Simulation summary

Within PET-MAD-S 1.6 (machine-learned potential), TiTaNb5N7 in #107 (at 8 GPa) is found to have a cell volume per atom of 10.3 Å3/atom.

Ni2CuSn in Amm2 was studied in GGA-PBE, where its average DOS within approximately ±0.2 eV of the Fermi level equals 0.613 states/eV per atom.

cubic CsHgCl3 in #221 (+1.5% uniaxial strain along [110]) was studied in PBEsol+D3 (remark: without LO-TO splitting), where its highest optical phonon frequency at Γ equals 243 cm⁻¹.

SnSi3C2Ge2 in #156 was studied in revPBE+D3(BJ), where its elastic-constant Debye temperature T_D equals 460.4 K.

Within r²SCAN, Ba2LaNbO6 in #12 (-3.6% biaxial strain in the (001) plane, other dimensions held) is found to have a lowest zone-centre optic mode frequency (negative when imaginary) of 93.24 cm⁻¹.

Within GGA-PBE, TaWTe8 in #89 (-0.5% uniaxial strain along [001]) is found to have a lattice parameter along the a axis of 6.622 Å, a lattice constant c of 6.836 Å, a mass density of 7.674 g/cm^3, an average nearest-neighbour interatomic distance of 2.846 Å, a shortest Ta nearest-neighbour distance of 2.887 Å and a distance from Ta to its farthest first-shell neighbor of 2.887 Å.

Within LDA, ScN in #194 (+1.12% shear strain between [0001] and [1-100]) (remark: doubtful: the gap is so narrow that the bands may be inverted) is found to have an electron effective mass of 0.31 m_0.

Ta2O5 in Pbam was studied in MACE-MPA-0 (machine-learned potential) (remark: doubtful: it relaxed to a cell whose proportions differ from the given one's by over 8%), where its cell volume per atom equals 17.4 Å3/atom. When Ta2O5 (Pmmm) is measured, the volume is 12.73 Å³/atom (diffraction).

Within GGA-PBEsol, GeSi2C2Sn in P3m1 (+0.75% biaxial strain in the (0001) plane) is found to have a calculated electronic band gap of 0.00 eV.

Within GGA-PBE, wurtzite LiI (remark: without LO-TO splitting) is found to have a highest optical phonon frequency at Γ of 296 cm⁻¹. Measurements on LiI (Fm-3m) find a highest zone-centre phonon of 144 cm⁻¹ (film, far-infrared transmission).

Within LAK, ferruccite (NaBF4) (remark: doubtful: it includes the strain energy of another functional's geometry) is found to have a heat of formation of -3.16 eV atom⁻¹. As measured, it has a formation enthalpy of -1844 kJ/mol, or -3.185 eV/atom.

MgMnO2 in #8 was studied in GGA-PBE (remark: doubtful), where its hole eff. mass (directional harmonic avg.) equals 3.709 m_0.